Computed values

SevenNet-l3i5+D3(BJ) (machine-learned potential) gives monoclinic InBr<sub>3</sub> in C2/m a formation enthalpy of -1.07 eV/atom. Measurements on InBr3 (C2/m) find a formation enthalpy of -428.8 kJ/mol, or -1.111 eV per atom (at 298 K).
HSE06 gives tetragonal YTaGe in P4/nmm a minimum optical phonon frequency ω<sub>min</sub> at the Γ point (imaginary modes negative) of 114.2 cm^-1.
LDA predicts that trigonal Sr<sub>2</sub>TeI<sub>2</sub> in P-3m1 has a computed E<sub>gap</sub> of 2.42 eV.
PBEsol predicts that orthorhombic CoGaS in Pmn2<sub>1</sub> has a formation enthalpy of -0.44 eV/atom.
TASK gives triclinic Na<sub>2</sub>InSbI<sub>3</sub>Br<sub>3</sub> in P1 (remark: doubtful) a CBM effective mass of 0.91 mₑ.
r2SCAN predicts that Rb2PtS2 in Immm has a computed direct gap E<sub>g</sub>,dir of 2.105 eV.
r2SCAN predicts that trigonal La<sub>3</sub>LuS<sub>6</sub> in P3m1 has a hole effective mass m<sub>h</sub>* harmonically averaged over directions of 0.548 mₑ.
SevenNet-l3i5 (machine-learned potential) predicts that orthorhombic Ta<sub>2</sub>NiIrPt<sub>2</sub>Zn<sub>2</sub> in C222 has a Debye temperature Θ<sub>D</sub> from the average sound velocity of 238.9 K.
HSEsol predicts that orthorhombic NaLi<sub>2</sub>Se<sub>9</sub> in Imm2 has a density of states within about 0.4 eV of the Fermi energy of 0.216 states/eV per atom.
r2SCAN predicts that rhombohedral La<sub>2</sub>Ir<sub>3</sub>Ge in R-3m has a ρ of 13.41 g/cm^3, a mean nearest-neighbour distance of 2.759 Å, a unit-cell parameter a of 5.692 Å, a c of 12.27 Å and a mean distance between the iridium site and the 12 closest atoms of 2.970 Å.
HISS predicts that cubic AuZn<sub>3</sub> in Pm-3m has a computed E<sub>gap</sub> of 0.00 eV. In the lab, AuZn3 (primitive cubic, Pm-3n) shows a band gap of 0 eV (a metal, no gap).
HSE06 gives 2H-CuAlO<sub>2</sub> ([1-100] axis strained uniaxially by -1.5%) a computed E<sub>gap</sub> of 3.51 eV.